DFT results

1. SiO2 (P3_121, #152): PET-OMAD-S (machine-learned potential) volume 12.9 Å^3/atom; vs experimental value: volume 12.54 Å³/atom (diffraction)